DFT results

Within r2SCAN, PtGaSb [F-43m, #216] is found to have a mean Bader basin volume (Pt) of 23.4 Å³, a mean Bader basin volume (Ga) of 15.4 Å³ and a mean Bader basin volume (Sb) of 22.5 Å³.
Within r2SCAN+rVV10, Ta2PtSe2S4 [C2/m, #12] is found to have a states at Fermi level with spin-orbit coupling of 0.12 per eV per atom.
Experiment gives Sr2ZnMoO6 (I4/m) a band gap of 2.7 eV (powder, diffuse reflectance). Within GW (G₀W₀@r2SCAN), Sr2ZnMoO6 [I4/m, #87] is found to have a calculated band gap of 3.98 eV.
ScVAl [Imma, #74] was studied in r2SCAN, where its mean Bader charge (Sc) equals 1.40 e, its mean Bader charge (V) equals -0.35 e and its mean Bader charge (Al) equals -1.06 e.
Within r2SCAN, ScZrZn [Cmcm] is found to have an electrons per atom (filled shells, Sc 3d) of 1.9, a band centre from the Fermi level (filled shells, Sc 3d) of -1.38 eV, an electrons per atom (filled shells, Zr 4d) of 3.3, a band centre from the Fermi level (filled shells, Zr 4d) of -1.34 eV, an electrons per atom (filled shells, Zn 3d) of 9.9 and a band centre from the Fermi level (filled shells, Zn 3d) of -7.24 eV.
Within r2SCAN, MgSO4 [I41/amd, #141] is found to have a nearest neighbours (S–O) of 1.48 Å and a nearest neighbours (Mg–O) of 2.17 Å.
Within r2SCAN, Na2Ca2(CO3)3 [Amm2, #38] is found to have an elastic constant (C44) of 35.2 GPa, an elastic constant (C55) of 30.1 GPa and an elastic constant (C66) of 30.3 GPa.
Within r2SCAN, Rh3Pt4Zn2 [C2/m, #12] is found to have a volume of 14.3 Å³ per atom.
Within r2SCAN shifted to the HSE06 gap, Ba2Fe2As2N [C2/m, #12] is found to have a refractive index at long wavelengths of 3.35, an electronic permittivity of 11.2, a refractive index at 589 nm of 4.08, a birefringence at long wavelengths of 0.493, a birefringence at 589 nm of 1.749 and an onset of direct absorption at 1 per μm of 1.52 eV.
Na2SrV4O12 [P4/nbm, #125] was studied in r2SCAN, where its mean Bader basin volume (Na) equals 8.9 Å³, its mean Bader basin volume (Sr) equals 16.3 Å³, its mean Bader basin volume (V) equals 7.6 Å³ and its mean Bader basin volume (O) equals 17.4 Å³.
Within r2SCAN shifted to the HSE06 gap, SrLuSi4N7 [P63mc, #186] is found to have a refractive index at 589 nm (across c) of 2.16 and a refractive index at 589 nm (along c) of 2.18.
Within r2SCAN+U, SrFeSn(PO4)3 [R-3, #148] is found to have an electrons per atom (filled shells, Fe 3d) of 5.6, a band centre from the valence band top (filled shells, Fe 3d) of -5.54 eV, an electrons per atom (filled shells, Sn 5s) of 0.6, a band centre from the valence band top (filled shells, Sn 5s) of -8.46 eV, an electrons per atom (filled shells, Sn 5p) of 0.9 and a band centre from the valence band top (filled shells, Sn 5p) of -5.91 eV.
RbK2VBr6 [R3] was studied in r2SCAN+U+rVV10, where its effective density of valence states at 300 K equals 1.1e+21 per cm³, its distance to the next valence band of its spin equals 0.00 eV and its distance to the valence top of the other spin equals 0.38 eV.
La2MgIn8 [P4/mmm, #123] was studied in r2SCAN, where its volume equals 27.0 Å³ per atom.
La2NiPtO6 [P21/c, #14] was studied in r2SCAN+U shifted to the HSE06 gap, where its refractive index at 589 nm (at 13° from c) equals 2.37, its refractive index at 589 nm (along b) equals 2.40 and its refractive index at 589 nm (at 22° from a) equals 2.40.
Within r2SCAN+rVV10, CsMnZrS3 [Cmcm, #63] is found to have a formation energy of -1.59 eV per atom.